Simulation summary

Within DFT (PBE), cubic BiCl₆Cs₂Tl [Fm-3m, No. 225] is found to have a density of 3.817 g/cm³, a mean distance to the nearest neighbour of 3.033 Å, a lattice constant a of 11.58 Å and a mean distance from the Cl site to its 2 nearest neighbours of 2.894 Å.

Within DFT (PBE), rhombohedral CNNb₂ [R-3m, No. 166] (ε_[0001] = -0.8%, uniaxial) is found to have a density of states within about 0.2 eV of the Fermi level of 0.311 states/eV per atom, a mean Fermi velocity of 7.199 10⁵ m/s, an energy relative to the unstrained cell of 0.877 meV/atom and a uniaxial stress, positive in tension of -3.175 GPa.

In experiments on unstrained MoP (P-6m2), the volume is 14.35 Å³/atom (diffraction). hexagonal MoP [P-6m2, No. 187] (-2.4% equibiaxial strain in (0001)) was studied in DFT-LDA, where its volume equals 14 Å³/atom.

monoclinic AuCl₄Ga [C2/m, No. 12] (at 2 GPa) was studied in HSE06 hybrid DFT, where its calculated smallest direct gap equals 3.708 eV.

In the lab, Ta2O5 (Pmmm) shows a volume of 12.73 Å³/atom (diffraction). Within DFT (PBEsol), Ta2O5 [Pbam] is found to have a volume of 17 Å³/atom.

Experiment gives As (gray arsenic (α), R-3m) a density of 5.73 g/cm³. cubic As [Pm-3m, No. 221] was studied in DFT (PBE), where its lattice constant a equals 2.731 Å, its density equals 6.109 g/cm³ and its mean distance to the nearest neighbour equals 2.731 Å.

trigonal ordered AlP₀.₅As₀.₅ [P3m1, No. 156] (with the lattice vectors of Ga₂PAs) was studied in GFN1-xTB (tight binding), where its shear modulus (Hill average) equals 28.22 GPa, its Young's modulus (Hill average) equals 70.14 GPa, its elastic constant C11 equals 88.84 GPa, its elastic constant C12 equals 28.52 GPa, its elastic constant C13 equals 20.78 GPa and its elastic constant C33 equals 91.06 GPa.

Within DFT (PBE), tetragonal B₂CoV [I-4m2, No. 119] (at 2.5 GPa) is found to have a density of states within about 0.2 eV of the Fermi level of 0.488 states/eV per atom.

Within PET-MAD-S 1.6 (machine-learned potential), monoclinic Bi₄CaCd₄Sr [P2/m, No. 10] (biaxially strained by +3% in the (001) plane, cell otherwise fixed) is found to have an energy relative to the unstrained cell of 14.19 meV/atom and a mean in-plane stress, positive in tension of 2.237 GPa.

In experiments on O2Si (phase not stated), the band gap is 9.0 eV (indirect). orthorhombic tridymite (O₂Si) [C222₁, No. 20] was studied in PBE0@PBE, where its calculated band gap equals 8.1 eV.

Experiment gives BrCu (F-43m) a volume of 23.09 Å³/atom (diffraction). gamma-BrCu [F-43m, No. 216] was studied in DFT (PBEsol), where its volume equals 22 Å³/atom.

When O3W (P21/c) at ambient pressure is measured, the density is 7.16 g/cm³. When O3W (monoclinic, P21/c) is measured, a = 7.297, b = 7.528, c = 7.68 Å (powder, P21/n setting, XRD Rietveld refinement, on the paper's own axes). Within DFT (PBE), monoclinic O₃W [P2₁/c, No. 14] (at 2 GPa) is found to have a lattice constant a of 7.609 Å, a lattice constant b of 7.446 Å, a lattice constant c of 7.737 Å, a density of 7.027 g/cm³, a mean distance to the nearest neighbour of 1.812 Å and a shortest distance from O to its first shell of neighbours of 1.788 Å.